PET-MAD-S 1.6 (machine-learned potential) predicts that CoVO4 (Cmmm) has a volume per atom of 9.0 Å³/atom. MACE-MPA-0 (machine-learned potential) predicts that IrPtRh4Ni2Al8 (Imm2) (-4.5% uniaxial strain along [001]) has a volume per atom of 13.3 Å³/atom. TM predicts that 3R-CaGe2 has a volume per atom of 23.2 Å³/atom. r2SCAN+D3(BJ) gives C34H44 (P-1, #2) (at 0.5 GPa) (remark: doubtful: the cell isn't fully relaxed) a volume per atom of 7.8 Å³/atom. In experiments on C34H44 (P-1) at ambient pressure, the volume is 8.63 Å³/atom (223 K, diffraction). HSE06 gives Zn2SiTe4 (I-42m) a volume per atom of 30.7 Å³/atom. r²SCAN predicts that Cd1 Ge1 O4 Zn1 (P2/m, #10) has a volume per atom of 10.7 Å³/atom. MEAM (force field) gives B2 TiPd (Pm-3m) (at 7.5 GPa) a volume per atom of 14.9 Å³/atom. In experiments on TiPd (Pm-3m) at ambient pressure, the volume is 16.08 Å³/atom (diffraction). PBEsol gives BaLa2Nb2O9 (I4/mmm) a volume per atom of 13.9 Å³/atom. PBEsol predicts that La1 P2 Ti1 (R-3m, #166) has a volume per atom of 19.9 Å³/atom. PBEsol+SOC gives trigonal Te (P3_221, #154) a volume per atom of 32.2 Å³/atom. As measured, it has a volume of 33.99 Å³/atom (diffraction). r²SCAN gives Al1 Mn1 (P4/mmm, #123) (uniaxially strained by -0.75% along [001]) a volume per atom of 13.3 Å³/atom. r2SCAN+D3(BJ) predicts that Mo2 Re2 S7 Se1 (P3m1, #156) (at 1 GPa) has a volume per atom of 17.8 Å³/atom. r2SCAN-L gives Al4 Cu1 Pt5 (P4/mmm, #123) a volume per atom of 14.4 Å³/atom. PET-OMat-S (machine-learned potential) predicts that La4PTe3 (Cmmm) has a volume per atom of 32.5 Å³/atom. r2SCAN+D3(BJ) predicts that B1 N2 Sc1 (P2_1/m, #11) has a volume per atom of 9.8 Å³/atom. TPSS gives Ti2InSi (P4/mmm) a volume per atom of 16.4 Å³/atom.